Simulation summary

| Formula | Space group | System | Theory | Volume [Å³/atom] | measured |
|---|---|---|---|---|---|
| CrGa2ScSe6 | Cm | - | r2SCAN+rVV10 | 22.9 | - |
| GaHgMn2 | P4/mmm | - | r2SCAN meta-GGA | 16.3 | - |
| NbO8W3 | Pmmm | - | r2SCAN+U | 11.8 | - |
| Bi2GeTe4 | R-3m | - | r2SCAN+rVV10 | 32.5 | volume = 29.61 Å³/atom (diffraction) |
| N3TeTi3 | P4/mmm | spin-paired calculation | r2SCAN meta-GGA | 12.8 | - |
| BiFe | P-1 | - | r2SCAN+rVV10 | 23.7 | - |
| Ge3As2Se3 | P1 | - | r2SCAN+rVV10 | 25.8 | - |
| BiMn2O6 | P-31m | - | r2SCAN+U | 11.1 | - |